Simulation summary

1. rutile-type RuO2, W_Ru, 1 in 8: PBEsol a-axis lattice constant 4.535 Å, c 3.051 Å, average distance from the impurity site to the 6 nearest atoms 1.940 Å, per-atom volume change ΔV/V_0 1.665 %
2. orthorhombic MgSiN2 in Pna2_1, V_N (q = 0) (site 1 of 2), 32-atom cell, from the pure elements: PBE+D3 (remark: doubtful: it includes the strain energy of another functional's geometry) energy of formation 5.8 eV
3. Ba4SnPb3S8 (barium tin lead sulfide) in P1: PET-OMat-S (machine-learned potential) enthalpy of formation -1.3 eV/atom
4. Pd-Ni compound PdNi2 in P-3m1: MEAM (force field) bulk modulus B 187 GPa
5. rock-salt CsCl, (110) surface plane, 12.2 Å film: HSE06 IP 6.4 eV [lab value: CsCl (Pm-3m): ionisation energy = 7.71 eV (photoelectric threshold)]
6. Ga4SeS3 in Cm, 2D form, 2 layers: r2SCAN+rVV10 (remark: doubtful) IP 6.1 eV
7. wurtzite CdTe, (10-10) surface plane, 4.0 Å film: PBE IP 5.4 eV [lab value: CdTe (phase not stated): ionisation energy = 5.78 eV (p-type, quoted as hole affinity)]
8. HfTiO4 (hafnium titanium oxide) in C2, (100) surface plane, 7.3 Å film: PBEsol surface energy per unit area 1.0 J/m2
9. MgCdZn2S4 (magnesium cadmium zinc sulfide) in R3m, Al_Zn (site 1 of 2), 1 in 8: PET-OMat-S (machine-learned potential) substitutional energy 0.0 eV
10. beta-Hg in I4/mmm, (001) surface plane, 13.3 Å film: LDA electron work function 3.5 eV [lab value: Hg (solid, R-3m): work function = 4.49 eV]
11. B2 AuMg, Mg_Au (q = 0), 32-atom cell, Au-rich: PET-OMAD-S (machine-learned potential) energy of formation 2.1 eV
12. Fe3Sn in P63/mmc: MACE-MPA-0 (machine-learned potential) V/N 14 Å³ per atom [lab value: volume = 13.98 Å³/atom (diffraction)]
13. SrCuZnGe2 (strontium copper zinc germanide) in I-4m2, (100) surface plane, 4.2 Å film: LDA electron work function 3.9 eV
14. Y3Ag3Pb2Si (yttrium silver lead silicide) in P-62m: PBE (remark: doubtful: the average over energy may be far from the value at the Fermi level itself, and can even change the other way) D(E) averaged from about 0.4 eV below to about 0.4 eV above E_F 0.254 states/eV per atom
15. NbMoReS6 (niobium molybdenum rhenium sulfide) in Cm, 2D form, 2 layers: r2SCAN+D3(BJ)-ATM (remark: doubtful) electron affinity χ 4.7 eV
16. Na3SbO4 in P-43n, Ge_Sb, 1 in 4: PBE theoretical maximum gap around the Fermi energy 2.426 eV, theoretical HOMO-LUMO energy gap ΔE_HL 0.000 eV